| Formula | Symmetry | System | Functional | Volume [Å³ per atom] | measured |
|---|---|---|---|---|---|
| rhombohedral barium hexafluoroplumbate (BaPbF6) | No. 166 | - | DFT-PBE | 16.7 | volume = 15.08 Å³/atom (diffraction) |
| La2Pt2Zn | Immm | - | DFT (r2SCAN) | 22.8 | - |
| Ca3Cu4Si2 | C2 | - | DFT (r2SCAN) | 18.3 | - |
| Ga2Si4O11 | P1 | - | r2SCAN+rVV10 | 13.1 | - |
| RbBrF6 | R-3m | - | DFT (r2SCAN) | 16.6 | - |
| K3Cu2AgP2 | C2/m | - | DFT (r2SCAN) | 24.1 | - |
| orthorhombic Hf1 Zr5 | No. 47 | - | DFT (r2SCAN) | 22.9 | - |
| hexagonal Al1 Pt1 Sc1 | No. 194 | - | DFT (r2SCAN) | 17.1 | - |
| cubic selenium (Se) | No. 227 | - | DFT-PBE | 25.6 | Se (P21/c): volume = 29.81 Å³/atom (299 K, diffraction) |
| cubic Cs3 F6 Y1 | No. 225 | - | DFT-PBE | 25.5 | Cs3 F6 Y1 (I4/mmm): volume = 23.21 Å³/atom (diffraction) |
| KNaCr2F6 | Pc | - | DFT-PBE | 14.4 | - |
| orthorhombic cesium iodide (CsI) | No. 74 | - | DFT-PBE | 192.3 | CsI (Pm-3m): volume = 47.62 Å³/atom (diffraction) |
| cubic Ba2 Cu1 O6 Sb1 | No. 225 | - | DFT (r2SCAN) | 13.2 | - |
| cubic Na1 O2 Sc1 | No. 227 | - | hybrid DFT (HSE06) | 11.5 | Na1 O2 Sc1 (R-3m): volume = 11.77 Å³/atom (diffraction) |
| rhombohedral Be1 P1 Si1 | No. 166 | - | DFT (r2SCAN) | 16.6 | - |
| TaIrSi | F-43m | - | r2SCAN+rVV10 | 17.2 | TaIrSi (Pnma): volume = 14.64 Å³/atom (diffraction) |
| V3Re5B4 | P1 | no spin | DFT (r2SCAN) | 11.1 | - |
| cubic Pd1 Rh2 Sn1 | No. 225 | - | DFT (r2SCAN) | 15.5 | - |
| cubic europium difluoride (EuF2) | No. 225 | - | DFT (r2SCAN) | 16.3 | volume = 16.23 Å³/atom (diffraction) |
| rhombohedral Ca3 Pa2 Si10 | No. 166 | - | DFT (r2SCAN) | 21.6 | - |
| tetragonal chromium diiodide (CrI2) | No. 141 | - | r2SCAN+rVV10 | 33.2 | CrI2 (Cmc21): volume = 33.43 Å³/atom (diffraction) |
| orthorhombic Ge3 Ni5 Sr1 | No. 63 | - | DFT (r2SCAN) | 15.0 | - |
| trigonal actinium(III) oxide (Ac2O3) | No. 164 | - | r2SCAN+rVV10 | 18.1 | volume = 18.16 Å³/atom (diffraction) |
| RhAsP | P21/c | - | DFT (r2SCAN) | 16.3 | - |
| thiospinel Co2FeS4 | - | - | DFT-PBE | 14.8 | - |
| LiLa2CoO6 | R-3 | - | r2SCAN+U | 11.2 | - |
| monoclinic Co2 Se3 Si1 | No. 4 | - | r2SCAN+rVV10 | 15.3 | - |
| monoclinic Ge1 Hg1 S4 Zn1 | No. 7 | - | hybrid DFT (HSE06) | 23.4 | - |
| triclinic Ag1 Fe1 O7 V2 | No. 2 | - | r2SCAN+U | 12.9 | volume = 12.93 Å³/atom (293 K, diffraction) |
| orthorhombic Cu1 P3 Si2 | No. 44 | - | DFT (r2SCAN) | 17.9 | - |
| orthorhombic C1 Co1 Na5 O5 | No. 25 | - | DFT (r2SCAN) | 14.7 | - |
| Mn3Ir2Au | P4/mmm | - | DFT (r2SCAN) | 14.5 | - |